{"compound": "ordered In0.5Ga0.5S0.5Se0.5", "space_group": "No. 187", "method": "rVV10", "formation energy [eV/atom]": -0.6}
{"compound": "MgFe2O4", "space_group": "I41/amd", "lab value": "MgFe2O4 (spinel, Fd-3m): ordered moment 3.89 μB (for Fe, Fe3+ on tetrahedral A site, 14 mol% Mg on A sites, neutron diffraction)", "method": "HSE03", "calculated widest gap near the Fermi level [eV]": 2.555, "calculated gap between filled and empty levels [eV]": 2.555, "largest spin moment on one atom [μB]": 4.213}
{"compound": "Ni3RhCu2Al2", "space_group": "No. 42", "method": "PET-OMat-S (machine-learned potential)", "bulk modulus [GPa]": 166}
{"compound": "NbSe2", "space_group": "No. 194", "system": "freestanding sheet, 4L", "method": "PBE+D3(BJ)", "mean distance to the nearest neighbour [Å]": 2.594, "height between the outermost atoms [Å]": 21.75, "mean spacing of the layers [Å]": 6.121}
{"compound": "MgAl3", "space_group": "Cmmm", "system": "neutral Al-on-Mg antisite, 32-atom cell", "method": "DFT (r2SCAN)", "remark": "doubtful: the k-mesh, or the interpolation on it, may be too coarse", "density of states within about 0.4 eV of the Fermi level [states/eV per atom]": 0.322}
{"compound": "ordered YTa0.5Nb0.5O4", "space_group": "No. 5", "method": "DFT (r2SCAN)", "lattice constant a [Å]": 7.028, "lattice constant b [Å]": 10.98, "lattice constant c [Å]": 5.079}
{"compound": "TiGeO4", "space_group": "No. 65", "system": "(010)-oriented surface, 12.9 Å thick", "method": "DFT (r2SCAN)", "calculated smallest direct gap [eV]": 1.746}
{"compound": "GeSi3", "space_group": "P3m1", "system": "(11-20) surface, 3.9 Å film, hydrogen-capped", "method": "DFT-PBEsol", "distance between the film's outermost nuclei other than H [Å]": 1.941, "shortest distance between two atoms other than H [Å]": 2.340}
{"compound": "NaH", "space_group": "I4/mmm", "system": "neutral H interstitial, under +0.5% of biaxial strain in the (001) plane, 32-atom cell", "method": "r²SCAN+rVV10", "net spin moment of the cell [μB]": 1, "largest spin moment on one atom [μB]": 0.103}
{"compound": "ScInCd2Al2O8", "space_group": "No. 6", "method": "PW91", "remark": "doubtful: it includes the strain energy of another functional's geometry", "formation energy [eV/atom]": -2.3}
{"compound": "Al4C3", "space_group": "No. 12", "system": "neutral Al vacancy defect (site 2 of 2), biaxial ε_∥ = +1.2% on (11-20), 28 atoms/cell", "lab value": "undoped Al4C3 (R-3m): band gap 2.3 eV (single crystal, optical absorption)", "method": "HSEsol", "remark": "doubtful: the moment doesn't fit the electron count, so bands are partly filled on this k-mesh", "calculated widest gap near the Fermi level [eV]": 2.085, "calculated gap between filled and empty levels [eV]": 0.000, "net spin moment of the cell [μB]": 0.744, "largest spin moment on one atom [μB]": 0.098}
{"compound": "Li2O", "space_group": "No. 166", "system": "neutral O vacancy defect, in-plane strain: +1.6% biaxial, plane: (111), cell size: 24 atoms, μ_O at the O-rich limit", "method": "DFT-PBE", "remark": "doubtful: it includes the strain energy of another functional's geometry", "formation energy [eV]": 6.6}
{"compound": "Mo3CrN4", "space_group": "No. 164", "system": "neutral Mo vacancy defect (site 1 of 2), calculated in a cell of 32 atoms", "method": "DFT-PBEsol", "remark": "doubtful", "density of states within about 0.4 eV of the Fermi level [states/eV per atom]": 0.469, "spin polarisation near the Fermi level [%]": 3.72, "net spin moment of the cell [μB]": 0.317, "largest spin moment on one atom [μB]": 1.485}
{"compound": "ordered Cs1.5Rb0.5LiInCl6", "space_group": "No. 160", "method": "DFT (r2SCAN)", "volume [Å³/atom]": 28}
{"compound": "TaW2MoN4", "space_group": "P-3m1", "method": "DFT-PBE", "density of states within about 0.4 eV of the Fermi level [states/eV per atom]": 0.424}
{"compound": "wurtzite AlP", "space_group": "P63mc", "system": "(10-10) surface, 10.0 Å film", "method": "BLYP", "ionization potential [eV]": 5.5}
{"compound": "ordered Ga0.75Al0.25P0.5As0.5", "space_group": "No. 160", "system": "(11-20)-oriented surface, 3.9 Å thick", "method": "DFT (LDA)", "ionization potential [eV]": 5.6}
{"compound": "Ge2BiSb3Te8", "space_group": "P1", "method": "DFT-PBEsol", "lattice constant a [Å]": 4.231, "lattice constant b [Å]": 7.301, "lattice constant c [Å]": 13.50}
{"compound": "ordered GaP0.2As0.8", "space_group": "No. 8", "system": "neutral As vacancy defect (site 4 of 4), calculated in a cell of 30 atoms", "method": "r²SCAN+D3(BJ)", "remark": "doubtful", "net spin moment of the cell [μB]": 0.323, "largest spin moment on one atom [μB]": 0.040}
{"compound": "K5NaMnCl8", "space_group": "No. 71", "method": "PET-OMat-S (machine-learned potential)", "bulk modulus [GPa]": 16}
{"compound": "NbWTe4", "space_group": "No. 187", "system": "neutral Nb interstitial, calculated in a cell of 24 atoms", "method": "DFT (LDA)", "density of states within about 0.4 eV of the Fermi level [states/eV per atom]": 0.550}
{"compound": "Zr2NiAs2", "space_group": "No. 194", "system": "substitutional Sc on the Zr site, doped with 8.33% scandium", "method": "DFT-PBE", "remark": "doubtful: the k-mesh, or the interpolation on it, may be too coarse", "density of states within about 0.4 eV of the Fermi level [states/eV per atom]": 0.242}
{"compound": "Hf2SSe3", "space_group": "P-3m1", "system": "sheet, 2 layers", "method": "PBE+D3(BJ)", "ionization potential [eV]": 5.6}
{"compound": "CoNiCu", "space_group": "No. 44", "method": "DFT-PBE", "magnetic moment [μB/atom]": 0.7}
{"compound": "PdGa2Al2Ge", "space_group": "R3m", "method": "DFT-PBE", "density of states within about 0.4 eV of the Fermi level [states/eV per atom]": 0.323}
{"compound": "WS2", "space_group": "No. 194", "system": "substitutional I on the S site, 1 of 16 replaced", "method": "DFT-PBEsol", "remark": "doubtful: it includes the strain energy of another functional's geometry", "substitution energy [eV]": 2.5}
{"compound": "Sr2LaTaAs4", "space_group": "C2/m", "system": "(100) surface, 21.4 Å film", "method": "DFT-PBE", "mean distance to the nearest neighbour [Å]": 2.815, "distance between the film's outermost nuclei [Å]": 20.37, "shortest distance between two atoms [Å]": 2.582}
{"compound": "ordered Hf0.5Zr0.5Se2", "space_group": "No. 11", "method": "PBE+D3(BJ)", "remark": "doubtful: the gap is so narrow that the bands may be crossed or inverted", "calculated band gap [eV]": 0.1}
{"compound": "K2GeF6", "space_group": "P-3m1", "system": "(10-10) surface, 19.5 Å film", "method": "DFT (LDA)", "electron affinity [eV]": 1.9}
{"compound": "Ge7Si3", "space_group": "Imm2", "system": "neutral Ge vacancy (site 4 of 4), 30-atom cell, Si-rich", "method": "DFT (r2SCAN)", "remark": "doubtful: it includes the strain energy of another functional's geometry", "formation energy [eV]": 3.4}
{"compound": "CuInTe2", "space_group": "P-4m2", "system": "sheet, 3 layers", "lab value": "bulk CuInTe2 (chalcopyrite, I-42d): band gap 0.96 eV (300 K)", "method": "hybrid DFT (HSE06)", "calculated smallest direct gap [eV]": 1.079}
{"compound": "Pb2Sn4Se3Te3", "space_group": "P2/m", "system": "Bi substituting for Sn (site 2 of 2), 1 in 8", "method": "DFT-PBEsol", "substitution energy [eV]": 0.6}